Calculated properties

- C₁₂H₁₄MnN₄O₁₄ (space group P-1), at 1 GPa: r2SCAN+rVV10 average volume per atom 9 Å³/atom; vs observed: C12H14MnN4O14 (P-1) at ambient pressure: volume 9.99 Å³/atom (297 K, diffraction)
- Mg2NiO4 (space group Imma): DFT (PBEsol) average volume per atom 10 Å³/atom
- Nb₃Se₂ (space group I4/mmm), +3% biaxial strain in the (001) plane: r2SCAN+D3(BJ) average volume per atom 20 Å³/atom
- Ca₃Hf₄Sb₈Sr (space group R-3m), at 4 GPa: DFT (r2SCAN) average volume per atom 27 Å³/atom
- Br₂IRb (space group R-3m), +1.2% uniaxial strain along [0001]: CHGNet 0.3.0+D3(BJ) (machine-learned potential) average volume per atom 51 Å³/atom
- In6P4AsSb (space group P3m1): mBEEF average volume per atom 28 Å³/atom
- C5H3I2N (space group Fmm2): r2SCAN+D3(BJ) average volume per atom 16 Å³/atom; vs observed: volume 16.30 Å³/atom (148 K, diffraction)
- Hf₃O₂Ti (space group C2/m): hybrid DFT (HSE06) average volume per atom 14 Å³/atom
- Co₂Fe₇ (space group P-3m1): SevenNet-l3i5 (machine-learned potential) average volume per atom 12 Å³/atom
- Heusler GaRu₂Ti (space group Fm-3m): DFT (PBEsol) average volume per atom 14 Å³/atom
- FeRuTaTl (space group F-43m): N12 average volume per atom 15 Å³/atom
- UAs (space group Fm-3m): r2SCAN-L average volume per atom 26 Å³/atom; vs observed: volume 23.96 Å³/atom (diffraction)
- CuSbF6 (space group R-3): r2SCAN+D3(BJ) average volume per atom 14 Å³/atom
- GaPt₆Sc (space group P4/mmm): DFT (PBEsol) average volume per atom 15 Å³/atom
- Ta₂W₃ (space group R-3m), -4.5% uniaxial strain along [0001]: AM05 average volume per atom 16 Å³/atom
- La2Au4AgSn3 (space group P-4m2): PET-OMat-S (machine-learned potential) average volume per atom 24 Å³/atom
- AlNbRu (space group Pmma): r2SCAN+D3(BJ)-ATM average volume per atom 15 Å³/atom
- Cd₄Hg₂S₃Se₃ (space group P3m1), at 1 GPa: DFT (PBEsol) average volume per atom 26 Å³/atom
- Al₂BaO₆Zr (space group P4/mmm), at 10 GPa: optB88-vdW average volume per atom 10 Å³/atom
- S₃Sn (space group P4/nmm): DFT (r2SCAN) average volume per atom 22 Å³/atom
- Pt3SSe3Te2 (space group Cm): PET-OMat-S (machine-learned potential) (remark: doubtful: it relaxed to a cell whose proportions differ from the given one's by over 8%) average volume per atom 23 Å³/atom
- Au₂Pd₇ (space group P-31m): EAM (force field) average volume per atom 15 Å³/atom
- BaSrRh2O6 (space group P3m1): DFT (r2SCAN) average volume per atom 14 Å³/atom
- CrCo (space group R-3m): mBEEF average volume per atom 10 Å³/atom
- AlPt₈ (space group I4/mmm), -1% uniaxial strain along [001]: MEAM (force field) average volume per atom 15 Å³/atom
- LuNb2Al4 (space group I4/mmm): DFT (PBEsol) average volume per atom 18 Å³/atom
- CuPo (space group F-43m): optB88-vdW average volume per atom 30 Å³/atom
- Ge₃S₂SnTe₂ (space group R-3m): DFT (r2SCAN) average volume per atom 24 Å³/atom
- CSe₂ (space group P4₂/mnm): r2SCAN+D3(BJ) average volume per atom 31 Å³/atom
- AsCd₂Sb₃Sn₂ (space group C2), -2.25% biaxial strain in the (100) plane: SG4 average volume per atom 32 Å³/atom
- AlAsIn₄N₄ (space group R3m): DFT (PBEsol) average volume per atom 16 Å³/atom
- HgPb₃S₄ (space group P4/mmm): DFT (r2SCAN) average volume per atom 25 Å³/atom